[rev-vdW-DF2] ZrHf2Se5S in Cm: energy of formation = -1.42 eV per atom
[PBEsol] InBi in P4/nmm, (100) surface, 12.2 Å film: mean distance to the nearest neighbour = 3.120 Å, distance between the film's outermost nuclei = 9.678 Å, shortest distance between two atoms = 3.086 Å
[HSE12s] HfMoGe in Pnma, (100) face, 3.5 Å slab: density of states within about 0.2 eV of the Fermi level = 0.662 states/eV per atom
[r2SCAN] MgTiAu4, (010) slab, film thickness ca. 9 Å, Miller indices {001} referred to the underlying tetragonal lattice: density of states within about 0.2 eV of the Fermi level = 0.774 states/eV per atom
[revTPSS] Pb2Sn2Se2STe in Pmm2 (remark: doubtful: it includes the strain energy of another functional's geometry): energy of mixing from Pb2Sn2S3Te and Pb2Sn2Se3Te in the Pmm2 structure = -6.679 meV/atom
[r2SCAN-L] NiCuZnAl in P4mm: calculated band gap = 0.00 eV
[HISS] Co2AsO4Cl in P21/m, Si substituting for As, 1 in 4: calculated gap between filled and empty levels = 1.862 eV, net spin moment of the cell = 25 μB, largest spin moment on one atom = 3.092 μB
[PBEsol] MgSe in P3121: volume = 20.2 Å³ per atom
[r2SCAN] MgAu14Al in P4/mmm, Pt on the Au site (site 4 of 5), 1 of 28 replaced: lattice constant a = 5.797 Å, lattice constant c = 8.178 Å, mean distance from the doped site to its 12 nearest neighbours = 2.832 Å, change in volume per atom = -0.453 %
[PBEsol] LaTiGe in P4/nmm: lattice constant a = 4.118 Å, lattice constant c = 7.891 Å, density = 6.439 g/cm³, mean distance to the nearest neighbour = 2.819 Å, shortest distance between two atoms = 2.680 Å [measured: a = 4.157 Å (powder X-ray diffraction)]
[r2SCAN] V5Mo in C2/m: density of states within about 0.2 eV of the Fermi level = 1.373 states/eV per atom
[SOGGA] Ti5Sn in Cmmm, (100) face, 8.0 Å slab (remark: doubtful: it includes the strain energy of another functional's geometry): surface energy = 1.94 J/m²
[MACE-MPA-0 (machine-learned potential)] Zn4SnGeO8 in C2/m, neutral missing Zn atom (6-fold site), 28-site supercell, all Δμ = 0 relative to the elemental phases: defect formation energy = 4.97 eV
[r2SCAN] Hf4MnRh3 in P4/mmm, (110) face, 6.8 Å slab: net moment = 0.35 μB per atom
[optPBE-vdW] Y2AgSe in Cmcm, (110) surface, 11.7 Å film (remark: doubtful: it includes the strain energy of another functional's geometry): surface energy = 1.18 J/m²
[r2SCAN] chalcopyrite magnesium germanium arsenide, Zn on the Mg site, 1 of 8 replaced: lattice constant a = 5.922 Å, lattice constant c = 11.13 Å, mean distance from the doped site to its 4 nearest neighbours = 2.515 Å, change in volume per atom = -1.039 %
[MACE-MPA-0 (machine-learned potential)] In2Ga2BAs5 in Cm: shear modulus (Hill average) = 27.25 GPa, Young's modulus (Hill average) = 71.24 GPa, Poisson's ratio (Hill average) = 0.307, Vickers hardness (empirical estimate) = 4.115 GPa, longitudinal speed of sound in a polycrystal = 4.316 km/s, transverse speed of sound in a polycrystal = 2.278 km/s
[r2SCAN] Ga5AlP4Sb2 in Pmm2, Ge on the P site (next to 4 Ga), 1 of 8 replaced (remark: doubtful): net spin moment of the cell = 0.333 μB, largest spin moment on one atom = 0.053 μB
[HISS] Sc4Rh2CoPd in R-3m, neutral B at an interstitial site, 32-atom supercell (remark: doubtful: a missing or small moment may come from starting with too little spin, or none): density of states within about 0.4 eV of the Fermi level = 0.425 states/eV per atom
[r2SCAN+D3(BJ)] LuSBr in Pmmn, neutral H at an interstitial site, 24-site supercell, all Δμ = 0 relative to the elemental phases: defect formation energy = 2.19 eV
[r2SCAN] ScInAl in P-6m2, (11-20) face, 7.0 Å slab: work function = 4.25 eV
[rev-vdW-DF2] Pt3Sn2SeS9 in Cm, 2D sheet, 2-layer slab (remark: doubtful): electron affinity = 5.06 eV
[MACE-MPA-0 (machine-learned potential)] CoNi2Ga3 in P4/mmm, Pt substituting for Co, 1 in 4: substitution energy = -0.19 eV
[PBEsol0] RaAl2Te4 in I422: calculated widest gap near the Fermi level = 2.951 eV, calculated gap between filled and empty levels = 2.951 eV
[PET-OMAD-S+D3(BJ) (machine-learned potential)] In2GaP2As in Cm: elastic Debye temperature = 287.4 K
[PBEsol] AgOF in C2/m, (010) face, 9.6 Å slab: ionization potential = 5.66 eV
[HSE06] ScAlAs2S8 in P-4 (remark: doubtful: the cell and its end members may not have kept one structure): energy of mixing from ScAsS4 and AlAsS4 in the I-4 structure = 7.824 meV/atom
[HSE12s] alpha-Sr2VO4 in I4/mmm, (100) face, 5.7 Å slab: density of states within about 0.2 eV of the Fermi level = 0.065 states/eV per atom, spin polarisation near the Fermi level = 100 %, largest spin moment on one atom = 1.265 μB
[PBEsol] SnGe4Si in Cm: lowest optical phonon at the zone centre (negative if imaginary) = 58.12 cm⁻¹
[AM05] Mg3Nb6O11 in P-3m1, As on the O site (next to 1 Mg and 3 Nb), 1 of 22 replaced: calculated gap between filled and empty levels = 0.000 eV
[HSE06] Zr2Ge in P31m, neutral Ge vacancy (site 2 of 2), 27-atom cell, Ge-rich (remark: doubtful: it includes the strain energy of another functional's geometry): defect formation energy = 4.18 eV
[HSE06] LaPt3Sn in P4mm: density of states within about 0.4 eV of the Fermi level = 0.339 states/eV per atom